{"compound": "C40 TiSi2", "experimental value": "TiSi2 (Fddd): volume 14.14 Å³/atom (diffraction)", "method": "r²SCAN", "V/N [Å³/atom]": 14}
{"compound": "hexagonal ordered Hg0.5Cd0.5", "space_group": "P6/mmm", "method": "r2SCAN+rVV10", "width of the spectral range with hyperbolic behavior [eV]": 0.20, "CIELAB chroma": 5, "CIE L*": 91, "a* (redness/greenness)": -5, "color coordinate b*": -2, "plasma energy (minimum over polarisation directions) [eV]": 6.95}
{"compound": "tetragonal Bi1 Po1 Sn1", "space_group": "P4/nmm", "method": "r²SCAN", "V/N [Å³/atom]": 34}
{"compound": "gamma-Sr2GeSe4", "system": "temperature: 300", "method": "r²SCAN", "lattice contribution to the thermal conductivity at 300 K, maximized over direction (Boltzmann equation, r2SCAN functional) [W/(m·K)]": 0.52, "lowest principal lattice thermal conductivity at 300 K from the phonon Boltzmann equation with r2SCAN force constants [W/(m·K)]": 0.46, "κph anisotropy ratio (max/min, 300 K, r2SCAN-BTE)": 1.12, "κL (avg., isotopically pure, 300 K, r2SCAN-BTE) [W/(m·K)]": 0.50, "mean fractional phonon linewidth ⟨Γ/ω⟩ at T = 300 K from r²SCAN [%]": 4.5, "proportion of the phonon thermal conductivity due to interband tunnelling at 300 K in r2SCAN [%]": 35}
{"compound": "hexagonal Rb6 Te4 Zn1", "space_group": "P63mc", "method": "r2SCAN+rVV10", "ρ [g cm⁻³]": 3.87, "energy relative to competing phases [meV atom⁻¹]": -7, "energy of cohesion [eV per atom]": 2.65}
{"compound": "pyrite-type ZnSe2", "method": "r²SCAN", "static dielectric constant ε0 in the Fröhlich polaron model": 20.9}
{"compound": "monoclinic Co1 Fe1 P5 S1", "space_group": "C2/m", "method": "r²SCAN", "V/N [Å³/atom]": 14}
{"compound": "orthorhombic Cu1 P1 S1 Si1", "space_group": "Pmn21", "method": "HSE06", "theoretical minimum direct band gap [eV]": 1.00}
{"compound": "tetragonal Ba1 Cd1 Li7", "space_group": "P4/mmm", "method": "r2SCAN+rVV10", "enthalpy of formation [eV per atom]": 0.0}
{"compound": "Na2GaAlSi2O8", "space_group": "P-4", "method": "r²SCAN", "electronic dielectric constant": 2.42, "frequency of the softest optical mode at the Brillouin-zone center [cm-1]": 78, "ω_max(Γ) with LO–TO splitting [cm-1]": 1064, "average frequency of the IR-active modes [cm-1]": 192}
{"compound": "rhombohedral Ti4CNH2", "space_group": "R-3m", "method": "r²SCAN", "theoretical band gap Eg [eV]": 0.0}
{"compound": "rhombohedral Ca2 I1 Pd1 Si1", "space_group": "R3m", "method": "r²SCAN", "magnetic moment [μB/atom]": 0.0}
{"compound": "tetragonal C1 Cr2 N3 Ti2", "space_group": "P4/mmm", "method": "r²SCAN", "ρ [g cm⁻³]": 5.66, "energy of cohesion [eV per atom]": 5.95, "Fermi-level density of states [per eV per atom]": 0.22}
{"compound": "hexagonal As3 P1 Zr5", "space_group": "P63/mcm", "method": "r²SCAN", "magnetic moment [μB/atom]": 0.0}
{"compound": "tetragonal B1 O4 V1", "space_group": "I41/amd", "method": "r²SCAN", "magnetic moment [μB/atom]": 0.0}
{"compound": "tetragonal Ca1 F1 Hg5 Tl1", "space_group": "P4/nmm", "method": "r2SCAN+rVV10", "V/N [Å³/atom]": 23}
{"compound": "tetragonal Fe1 K1 Se2", "space_group": "I-4m2", "method": "HSE06", "theoretical minimum direct band gap [eV]": 1.79}
{"compound": "SrPtH4", "space_group": "P4/mmm", "method": "r²SCAN", "magnetic moment [μB/atom]": 0.0}
{"compound": "trigonal ordered Na1.5Li0.5TiO3", "space_group": "P3112", "method": "HSE06", "remark": "without LO-TO splitting", "ω_max(Γ) [cm-1]": 724}
{"compound": "defect chalcopyrite HgAl2Se4", "method": "r²SCAN", "electronic dielectric constant": 6.37, "frequency of the softest optical mode at the Brillouin-zone center [cm-1]": 50, "ω_max(Γ) with LO–TO splitting [cm-1]": 392, "polar coupling factor 1/ε(∞) − 1/ε(0)": 0.0658}
{"compound": "trigonal Pd1 Pt1 Te2", "space_group": "P-3m1", "method": "r2SCAN+rVV10", "enthalpy of formation [eV per atom]": -0.3}
{"compound": "tetragonal Al1 Rb1 Te2", "space_group": "I-42d", "method": "HSE06", "theoretical band gap Eg [eV]": 2.9}
{"compound": "monoclinic ordered In0.5Ga0.5S", "space_group": "Cm", "method": "r2SCAN+rVV10", "magnetic moment [μB/atom]": 0.0}
{"compound": "tetragonal La1 Pd2 Si6 Y1", "space_group": "P4mm", "method": "r²SCAN", "ρ [g cm⁻³]": 5.68, "energy relative to competing phases [meV atom⁻¹]": 60, "energy of cohesion [eV per atom]": 5.09, "Fermi-level density of states [per eV per atom]": 0.27}
{"compound": "C15 ZrV2", "space_group": "Fd-3m", "experimental value": "band gap 0 eV (a metal, no gap)", "method": "r²SCAN", "theoretical band gap Eg [eV]": 0.0}
{"compound": "orthorhombic Cl6 Mg1 Zn2", "space_group": "I212121", "method": "rev-vdW-DF2", "magnetic moment [μB/atom]": 0.0}
{"compound": "rhombohedral In1 Rh3 Se2 Tl1", "space_group": "R-3m", "system": "temperature: 300", "method": "PET-OMAD, anharmonic (SCPH), static frequency at 300 K (on a structure that the potential relaxed and DFT didn't)", "static ω(Γ) of the lowest optical branch at T = 300 K (SCPH, MLIP) [cm-1]": 69}
{"compound": "orthorhombic Be1 I4 Na2", "space_group": "Pnma", "method": "r2SCAN+rVV10", "magnetic moment [μB/atom]": 0.0}
{"compound": "hexagonal As1 Rb1 Sn1", "space_group": "P63mc", "method": "r2SCAN+rVV10 with independent particles and r2SCAN+rVV10's gap", "ion-clamped dielectric constant within the independent-particle approximation (IPA)": 9.69, "polarization anisotropy of the absorption onset [eV]": 0.60}
{"compound": "hexagonal Ba2 Cu2 K3", "space_group": "P-6m2", "method": "r²SCAN", "electrical resistivity of a square nanowire 8 nm wide at 300 K (r2SCAN) [μΩ-cm]": 40.3}
{"compound": "hexagonal Bi1 Br3", "space_group": "P63/m", "experimental value": "Bi1 Br3 (P21/c): density 5720 kg/m³ (298 K)", "method": "HSE06+D3", "theoretical minimum direct band gap [eV]": 3.40, "ρ [g cm⁻³]": 6.28}
{"compound": "monoclinic Ge1 Ir2 S1 Se2", "space_group": "P21", "method": "r2SCAN+rVV10", "V/N [Å³/atom]": 17}